First-principles data

| crystal | space group | system | functional | volume [Å³ per atom] | lab value |
|---|---|---|---|---|---|
| BaAl2ZrO6 (barium aluminum zirconium oxide) | R32 | under 4.5 GPa | DFT-PBEsol | 10.6 | - |
| NaCrSe2 (sodium chromium selenide) | R-3m | -1.5% uniaxial deformation along [1-100] | DFT-PBEsol | 20.0 | unstrained NaCrSe2 (R-3m): volume 20.50 Å³/atom (300 K, diffraction) |
| copper | - | under 8 GPa | MEAM (force field) | 11.2 | Cu (Fm-3m) at ambient pressure: volume 11.81 Å³/atom (diffraction) |
| In2Ga2P3As | R3m | - | DFT-PBEsol | 23.3 | - |
| B32 lithium aluminide | - | +1% uniaxial deformation along [001] | DFT-PBE | 16.1 | - |
| ZnZr2 | I4/mmm | - | SevenNet-0 (machine-learned potential) | 20.9 | - |
| Pt4Pd intermetallic | C2/m | -1% isotropic strain within the (001) plane | EAM (force field) | 14.8 | - |
| Cu2O | Pn-3m | -1.5% uniaxial strain along [111] | PET-MAD-S 1.6 (machine-learned potential) | 12.7 | unstrained Cu2O (Pn-3m): volume 12.97 Å³/atom (diffraction) |